First-principles data

PBE gives Zn2CdHgTe4 in Cm a hole mass (harmonic mean over directions) of 0.111 m_e. mBJ predicts that Mg2SnGeO6 in R3 has a theoretical smallest direct gap of 4.237 eV. HSE06 predicts that a 2D form of CoF2 has an electron affinity of 3.4 eV. PBE predicts that PbZrBa2O6 in No. 225 (+1% isotropic strain within the (111) plane) has a volume of 16 Å³/atom. PBE predicts that Pb4HgPd in No. 97 (-1% [001] uniaxial strain) has a density of states within about 0.2 eV of the Fermi level of 0.413 states/eV per atom, an energy relative to the unstrained cell of 0.377 meV/atom and a uniaxial stress, positive in tension of -0.469 GPa. PET-MAD-S 1.6 (machine-learned potential) gives MoVN2 in No. 156 (P3m1-type order, 19% pairs of dissimilar atoms) an energy relative to the P3m1 order with 12% unlike pairs of -6.841 meV/atom. HSE06@PBE predicts that Ga2AlN3 in Imm2 has a theoretical band gap of 3.8 eV. In the lab, Ga2AlN3 (alloy, P63mc) shows a band gap of 4.09 eV (film, photoluminescence peak). PBE+D3(BJ) predicts that ordered MoSe1.5Te0.5 in No. 156 (+1.5% isotropic strain within the (0001) plane) has a volume of 21 Å³/atom.